When Pb3CdSSe3 in Imm2, orthorhombic ((001)-plane biaxial strain: +1%) is calculated with HSE12, the calculated band gap is 1.6 eV. When ZnAlGaSe2STe in P1, triclinic is calculated with DFT (PBEsol), the transverse speed of sound in a polycrystal is 2.287 km/s and the elastic Debye temperature is 260.8 K. When Sr2AlNbO6 in Fm-3m (+4.5% uniaxial strain along [111], other dimensions held) is calculated with HSE06+BSE, the binding energy of the lowest direct exciton is 0.727 eV and the refractive index at 589 nm with excitons is 2.204. When MgZnCdGe3As6 in P1, triclinic is calculated with r2SCAN+SOC, the volume is 24 Å³/atom. We ran hybrid DFT (HSE06) on LuTi2Ga4 in I4/mmm, tetragonal (+2.4% axial strain in the [001] direction) and found that its density of states within about 0.2 eV of the Fermi level is 0.522 states/eV per atom. We ran DFT (r2SCAN) on TlTeS in P1 (+1.5% biaxial strain in the (001) plane) and found that its lattice constant a is 4.662 Å, its lattice constant b is 6.975 Å, its lattice constant c is 6.939 Å, its density is 6.220 g/cm³, its mean distance to the nearest neighbour is 2.675 Å and its shortest distance from Te to its first shell of neighbours is 2.385 Å. We ran MVS on KLiZnTe2 in P3m1, trigonal and found that its mean electron effective mass is 0.22 m_e. When BaLaCuS4 in I4mm, tetragonal is calculated with MACE-MPA-0 (machine-learned potential), the bulk modulus is 62 GPa. When CuCd2 in Fm-3m is calculated with r2SCAN-L, the volume is 21 Å³/atom. We ran DFT (r2SCAN) on HfTaNb4N6 in P-6m2, hexagonal and found that its density of states within about 0.4 eV of the Fermi level is 0.230 states/eV per atom. When KLaSn2O6 in Imm2, orthorhombic is calculated with PBEsol+U, the hole mass (harmonic mean over directions) is 1.652 m_e. We ran PET-OMat-S (machine-learned potential) on rock-salt TaC in Fm-3m, cubic ((110)-plane biaxial strain: -0.8%) and found that its energy relative to the unstrained cell is 2.690 meV/atom and its mean in-plane stress, positive in tension is -4.907 GPa. When Sr2Ru4Ge2AsP in Amm2, orthorhombic is calculated with MACE-MPA-0 (machine-learned potential), the formation energy is -0.7 eV/atom. When Li2SiSe3 in Imm2, orthorhombic is calculated with SevenNet-0 (machine-learned potential) (remark: without LO-TO splitting), the highest zone-center phonon frequency is 434 cm-1. When SrRu2O6 in P-31m, trigonal is calculated with mBJ, the calculated band gap is 0.0 eV. Measurements on it find a band gap of 0.4 eV (single crystal, 10 K, Ru L3 RIXS). We ran sX-LDA on beta-TeO3 (2 GPa) and found that its calculated smallest direct gap is 2.911 eV.